DFT results

DFT (r2SCAN) run on Ni3PtSi4 (P21/m) finished: first moment of the normalized nickel partial phonon density of states = 203 cm-1, first moment of the normalized platinum partial phonon density of states = 123 cm-1, first moment of the normalized silicon partial phonon density of states = 307 cm-1
r2SCAN+rVV10 run on PbThI6 (P-31c), at 300 K finished: third- to second-order force ratio F3/F2 in percent at classical thermal displacements = 25, percentage of the inverse lifetime of heat-carrying phonons due to four-phonon collisions = 20, coherence contribution to lattice thermal conductivity in percent = 35
DFT (r2SCAN) run on AgRh(SO4)2 (No. 12) finished: nearest-neighbour S–O distance = 1.44 Å, nearest-neighbour Rh–O distance = 2.02 Å, nearest-neighbour Ag–O distance = 2.47 Å
DFT (r2SCAN) run on LiSrN (No. 131) finished: maximum phonon frequency = 647 cm-1, ωLO,max at Γ = 647 cm-1, mean vibrational frequency = 290 cm-1, θD (from mean phonon frequency) = 557 K, max. phononic bandgap width = 102 cm-1, ZPE = 54.0 meV/atom
DFT (r2SCAN) run on C15 CaPd2 finished: maximum phonon frequency = 251 cm-1, mean vibrational frequency = 138 cm-1, θD (from mean phonon frequency) = 265 K, max. phononic bandgap width = 0 cm-1, ZPE = 25.7 meV/atom, specific heat capacity at constant volume cV (T = 298 K) = 0.284 J g⁻¹ K⁻¹
r2SCAN+U run on Na3CrF6 (P21/c) finished: mean Na on-site force constant = 59 N/m, mean Cr on-site force constant = 484 N/m, mean F on-site force constant = 119 N/m
DFT (r2SCAN) run on MnFe2Co3 (No. 123) finished: vibrational free energy at 50 K = 44 meV/atom, vibrational free energy at 100 K = 43 meV/atom, vibrational free energy at 200 K = 32 meV/atom, vibrational free energy at 298 K = 12 meV/atom, vibrational free energy at 600 K = -91 meV/atom, vibrational free energy at 1000 K = -287 meV/atom
r2SCAN+U and HSE06 run on CuNi2TeO6 (No. 1) (remark: signs depend on the cell's orientation) finished: piezoelectric constant e31 = -0.14 C/m2, piezoelectric constant e32 = 0.01 C/m2, piezoelectric constant e33 = -0.19 C/m2, piezoelectric constant e34 = -0.64 C/m2, piezoelectric constant e35 = 0.13 C/m2, piezoelectric constant e36 = -0.06 C/m2
r2SCAN+U run on CoPtF6 (No. 163), absolute temperature 600 K finished: upper cut-off frequency enclosing 50% of the integrated spectral thermal conductivity κ(ω) for 100 nm grains = 62 cm-1, upper cut-off frequency enclosing 90% of the integrated spectral thermal conductivity κ(ω) for 100 nm grains = 173 cm-1
r2SCAN+U run on Co(VO)2(PO4)2·4H2O (P-1) (remark: without LO-TO splitting) finished: top zone-centre optical mode = 3518 cm-1
r2SCAN+SOC run on distrontium stannate (No. 64), valence-band holes (remark: The holes are so heavy that they may hop rather than move in bands, which the calculation assumes) finished: Seebeck coefficient α for a doping density of 1e+18/cm³ at 900 K = 897 μV/K, Seebeck coefficient α for a doping density of 1e+19/cm³ at 900 K = 698 μV/K, Seebeck coefficient α for a doping density of 1e+20/cm³ at 900 K = 500 μV/K, Seebeck coefficient α for a doping density of 1e+21/cm³ at 900 K = 303 μV/K
DFT (r2SCAN) run on GaN (P42/mnm) (remark: without LO-TO splitting) finished: top zone-centre optical mode = 751 cm-1; vs experiment: GaN (F-43m): highest zone-centre phonon 552 cm⁻¹